First-principles data

Crystal	Space group	System	Functional	Result	lab value
ordered CGe₂.₅Si₂.₅	Pm, #6	-	PBE0	calculated VBM–CBM gap 0.0 eV	-
ScGa₃C₃	P6̄m2, #187	at the lattice parameters of ScIn₃C₃	DFT-r2SCAN	mean density of states in a window of roughly ±0.2 eV centred on EF 0.551 states/eV per atom	-
TaHfC₂	P6̄m2, #187	-	DFT-r2SCAN	mean atomic volume 12 Å³ per atom	-
NiFe₂Co	P6̄m2, #187	-	MEAM (force field)	lowest zone-center optical phonon frequency (negative if imaginary) 95.52 1/cm	-
SnSe₂	Ibam, #72	-	PBE+D3(BJ)	mean atomic volume 31 Å³ per atom	SnSe2 (P-3m1): volume 25.64 Å³/atom (diffraction)
TiSiN	I41md	+1.6% biaxial strain in the (001) plane	DFT-r2SCAN	net magnetization 0.3 μ_B/atom	-
rock-salt NaF	Fm3̄m, #225	-2% [110] uniaxial strain	DFT (LDA)	mean atomic volume 11 Å³ per atom	unstrained NaF (Fm-3m): volume 12.44 Å³/atom (303 K, diffraction)
BaAuFeAs2	F222	-	DFT-PBE	mass density 7.766 g/cc; average nearest-neighbor distance 2.748 Å; a 6.002 Å; cell length b 6.008 Å; cell parameter along the c axis 12.81 Å; average distance from the Au site to its 4 nearest neighbors 2.566 Å	-
ZnSnN₂	P6̄m2, #187	-	PBE+D3(BJ)	mean density of states in a window of roughly ±0.2 eV centred on EF 0.265 states/eV per atom	-
Nb₃VC₂	P3m1, #156	[11̄00], [112̄0] shear strain component = +3%	DFT (LDA)	E_strain 5.305 meV atom⁻¹; shear stress σs 4.450 GPa	-
Au₂NiF₅	Cmcm, #63	-	DFT-r2SCAN	largest local magnetic moment (spin contribution) 1.760 μB	-
perovskite SrSnO₃	Pnma, #62	-	DFT-PBE	mass density 6.127 g/cc; average nearest-neighbor distance 2.181 Å; a 5.819 Å; cell length b 8.191 Å; cell parameter along the c axis 5.785 Å; shortest Sn nearest-neighbor distance 2.095 Å	density 6.56 g/cm³ (orthorhombic, powder, X-ray density), a = 5.703, b = 8.065, c = 5.711 Å (powder XRD, on the paper's own axes)
CuPt-ordered GaAlAs2	R3m	-	GFN1-xTB (tight binding)	mean atomic volume 23 Å³ per atom	-
LaScAl₂O₆	R32, #155	-	optB88-vdW	mean atomic volume 11 Å³ per atom	-
V₂WNb₂C₅	R3̄m, #166	-	PET-OMAD-S (machine-learned potential)	Hill shear modulus 151.5 GPa; E_VRH 388.7 GPa; elastic stiffness constant C11 493.5 GPa; elastic stiffness constant C12 182.8 GPa; elastic stiffness constant C13 220.4 GPa; elastic stiffness constant C33 453.0 GPa	-
Si2CGe	P3m1	+4.5% shear strain between [11-20] and [1-100]	GFN1-xTB (tight binding)	mean density of states in a window of roughly ±0.4 eV centred on EF 0.117 states/eV per atom; E_strain 6.174 meV atom⁻¹; shear stress σs 2.683 GPa	-
Cd₃Se₂Te	P3m1, #156	(0001) biaxial strain, ε∥ = +3%, ε⊥ = 0	DFT-r2SCAN	lowest zone-center optical phonon frequency (negative if imaginary) 30.66 1/cm	-
BAs	P63/mmc	+3% biaxial strain in the (0001) plane	DFT (LDA)	lowest zone-center optical phonon frequency (negative if imaginary) 23.87 1/cm	-
BiFeO₃	P4mm, #99	under biaxial strain of +4.5% in the (001) plane	rev-vdW-DF2	out-of-plane strain ε⊥ for the (001) orientation -7.262 %	-
rock-salt VC	-	-	DFT-PBEsol	mean atomic volume 9 Å³ per atom	volume 9.14 Å³/atom (diffraction)
HgZn₂SeTe₂	P3m1, #156	(0001) biaxial strain, ε∥ = -3.6%, ε⊥ = 0	Stillinger-Weber (force field)	E_strain 33.77 meV atom⁻¹; average in-plane normal stress (+ tensile, − compressive) -6.398 GPa	-
VN	Fm3̄m, #225	-	DFT (LDA)	mean atomic volume 8 Å³ per atom	volume 8.79 Å³/atom (diffraction)
Co₃Ag₃Sn₂	Pmm2, #25	-	DFT-PBE	a 4.477 Å; cell length b 5.759 Å; cell parameter along the c axis 5.105 Å; mass density 9.308 g/cc; average nearest-neighbor distance 2.654 Å; d_min(Sn–first shell) 2.677 Å	-
ordered PbCl₀.₄Br₁.₆	P4/n, #85	at the lattice parameters of Ba₅Cl₂Br₈	HSE06@PBE	calculated smallest valence-to-conduction band gap at the same k-point 3.578 eV	-